Q: What does r2SCAN give for Ti₂MoAl₅ [I4/mmm, #139]?
A: The V/N is 15.4 Å^3/atom.

Task: estimate the HSE06 result for ScIn₃BN₅ [R3m, #160].
Answer: V/N 13.5 Å^3/atom

Q: What does rVV10 give for IrAl₃ [Pm3̄n, #223]?
A: The V/N is 14.9 Å^3/atom.

Task: estimate the GAM result for GaVO₄ [I4̄, #82] (at 6 GPa).
Answer: V/N 13.7 Å^3/atom

Q: What does GFN1-xTB (tight binding) give for ordered Si₀.₄Ge₀.₆ [C2/m, #12]?
A: The V/N is 23.4 Å^3/atom.

As measured, unstrained TaB (Cmcm) has a volume of 11.21 Å³/atom (diffraction).
Q: What does r2SCAN give for TaB [Cmcm] (-0.75% uniaxial strain along [001])?
A: The V/N is 11.2 Å^3/atom.

Task: estimate the vdW-DF3-opt2 result for ordered AlP₀.₂₅As₀.₅Sb₀.₂₅ [P4̄2m, #111].
Answer: V/N 24.0 Å^3/atom

Task: estimate the SCAN result for NbRuGe [P6̄m2, #187].
Answer: V/N 15.2 Å^3/atom

Task: estimate the PBEsol result for BaSbH [R3m, #160].
Answer: V/N 29.0 Å^3/atom

Q: What does MACE-MPA-0 (machine-learned potential) give for KBa₂BiO₅ [Immm, #71] ((010) biaxial strain, ε = -1%)?
A: The V/N is 19.6 Å^3/atom.

Q: What does r2SCAN+SOC give for TiTaSi2 [P2/m]?
A: The V/N is 15.3 Å^3/atom.

Q: What does MACE-MPA-0 (machine-learned potential) give for CrNbC₂ [Pmm2, #25]?
A: The V/N is 10.0 Å^3/atom.

Task: estimate the PBEsol result for PdPt₂Bi₂ [R3̄m, #166] ((0001) biaxial strain, ε = -2%).
Answer: V/N 20.6 Å^3/atom

Q: What does r2SCAN-L give for YZr₂N₃ [I4/mmm, #139]?
A: The V/N is 12.8 Å^3/atom.

Task: estimate the optPBE-vdW result for infinite-layer SrCuO₂ ((001) biaxial strain, ε = -1.6%).
Answer: V/N 13.4 Å^3/atom

Q: What does PBEsol give for In₂B₄As₃N₃ [P3m1, #156]?
A: The V/N is 12.1 Å^3/atom.